Calculated properties

When hexagonal WSi (P-6m2, hexagonal) is calculated with DFT (LDA), the calculated bandgap is 0.0 eV. When cubic ReO3 (Pm-3m) is calculated with DFT-PBEsol, the lattice constant a is 3.747 angstrom, the density is 7.392 g/cm³, the average nearest-neighbor distance ⟨dNN⟩ is 1.874 angstrom, the minimum first-shell distance around Re is 1.874 angstrom and the maximum first-shell bond length around rhenium is 1.874 angstrom. As measured, ReO3 (Pm-3m) has a = 3.73 Å (ReO3 type) and a density of 7.43 g/cm³. We ran WC on hexagonal WAl5 (P6322, hexagonal) and found that its heat of formation is -0.2 eV/atom. We ran DFT-PBEsol on rhombohedral ordered Sc0.5Al0.5N (R3m, rhombohedral) (+0.8% axial strain in the [1-100] direction) and found that its GH is 57.02 GPa, its E_VRH is 153.3 GPa, its energy relative to the unstrained structure is 0.455 meV per atom, its uniaxial stress (+ tensile, − compressive) is 1.578 GPa and its νH is 0.344. We ran DFT-PBEsol on NaTl-type LiGa and found that its lowest ω_opt(Γ) (< 0 if imaginary) is 174.2 cm^-1. We ran optB88-vdW on AlBAs2 (P-4m2) (+1% uniaxial strain along [100]) and found that its average volume per atom is 19 Å³ per atom. We ran PET-OMAD-S (machine-learned potential) on rhombohedral ordered In0.5Ga0.5N (R3m, rhombohedral) (+1% axial strain in the [0001] direction) and found that its average volume per atom is 14 Å³ per atom. We ran DFT-PBEsol on cubic LaPb3Te4 (Pm-3m, cubic) and found that its calculated bandgap is 0.0 eV. We ran PET-OMAD-S (machine-learned potential) on HfWAlC (P-6m2) and found that its C44 is 126.4 GPa, its νH is 0.241, its polycrystalline longitudinal sound velocity is 5.190 km/s, its shear sound speed (polycrystalline) is 3.032 km/s and its Debye characteristic temperature from elastic data is 411.5 K. We ran DFT-PBE on trigonal Ga2InP3 (P3m1, trigonal) and found that its heat of formation is -0.3 eV/atom. When CsCl-type PdCu (biaxially strained by +3% in the (110) plane) is calculated with MEAM (force field), the energy relative to the unstrained structure is 15.13 meV per atom and the average in-plane stress (tensile positive) is 5.821 GPa. We ran DFT-r2SCAN on TaNbSi (P3m1) and found that its density of states within about 0.2 eV of the Fermi energy is 0.427 states/eV per atom, its average electron speed at the Fermi level is 5.408 10⁵ m/s, its GH is 40.95 GPa, its E_VRH is 113.5 GPa, its C11 is 215.1 GPa and its C12 is 119.1 GPa. We ran DFT (LDA) on zinc-blende CdS (F-43m) and found that its K0 is 68 GPa. When CdS (hexagonal, P63mc) is measured, the bulk modulus is 59 GPa (293 K, polycrystal average from single-crystal data). We ran DFT-PBEsol on rock salt PbSe (biaxially strained by +2.25% in the (001) plane) (remark: doubtful: the gap is so narrow that the bands may be inverted) and found that its me* is 0.11 m0. In experiments on unstrained PbSe (NaCl type, Fm-3m), the electron mass is 0.3 m_e (300 K, density-of-states). When trigonal B8P7N (P3m1, trigonal) is calculated with GFN1-xTB (tight binding) (remark: doubtful), the me* is 1.32 m0. We ran DFT-HSE06 on cristobalite-type BAsO4 (I-4) (+1.5% biaxial strain in the (001) plane, other dimensions held) and found that its calculated minimum direct band gap is 7.136 eV. When rhombohedral ordered Ga0.5Al0.5P (R3m, rhombohedral) (at the lattice parameters of InAlP2) is calculated with DFT (LDA), the me* is 0.10 m0. We ran PET-OMAD-S (machine-learned potential) on SrZn2As2 (P-3m1) (remark: without LO-TO splitting) and found that its maximum zone-center phonon frequency (no LO-TO splitting) is 196 cm^-1. When cubic ordered ZnTe0.25Se0.75 (P-43m, cubic) is calculated with Stillinger-Weber (force field), the GH is 32.85 GPa, the E_VRH is 85.56 GPa, the highest Gamma-point phonon wavenumber of the calculated cell is 323.5 cm^-1, the formation energy referenced to the F-43m phases of ZnSe and ZnTe is 17.43 meV per atom, the νH is 0.302 and the polycrystalline longitudinal sound velocity is 4.657 km/s. We ran PBEsol+D3(BJ) on wurtzite ZnS (P63mc, hexagonal) (biaxially strained by +2% in the (0001) plane) and found that its average volume per atom is 19 Å³ per atom. As measured, unstrained ZnS (P63mc) has a volume of 19.81 Å³/atom (diffraction). When 4H-Ag (P63/mmc, hexagonal) is calculated with PET-OMAD-S (machine-learned potential), the GH is 44.45 GPa, the E_VRH is 117.9 GPa, the C11 is 176.9 GPa, the C12 is 83.23 GPa, the C13 is 77.40 GPa and the C33 is 187.5 GPa. Measurements on Ag (Fm-3m) find a shear modulus of 29 GPa (polycrystal, cast block, average over directions, torsion) and a Young's modulus of 79 GPa (polycrystal, 291 K, worked, static or longitudinal vibrations). We ran DFT-PBEsol on w-BN (P63mc) and found that its hole effective mass mh* harmonically averaged over directions is 0.692 m0, its GH is 388.9 GPa, its E_VRH is 873.1 GPa, its C11 is 948.7 GPa and its C12 is 139.2 GPa. Measurements on BN (zincblende, F-43m) find a shear modulus of 410 GPa (ceramic, resonance ultrasound spectroscopy with micromechanics correction). Measurements on BN (α, P63/mmc) find a Young's modulus of 33.73 GPa (ceramic, 298 K, hot-pressed, perpendicular to pressing direction). We ran DFT-PBEsol on tetragonal ordered Mg0.5Zn0.5O (P4/mmm, tetragonal) and found that its hole effective mass mh* harmonically averaged over directions is 0.741 m0, its GH is 96.02 GPa, its E_VRH is 243.2 GPa, its C11 is 311.5 GPa and its C12 is 85.47 GPa. When Ta (Im-3m) (+1.5% biaxial strain in the (001) plane, other dimensions held) is calculated with DFT-r2SCAN, the electrical resistivity at 300 K is 16 μΩ·cm. As measured, unstrained Ta (bcc, Im-3m) has a resistivity of 13 μΩ cm (bulk).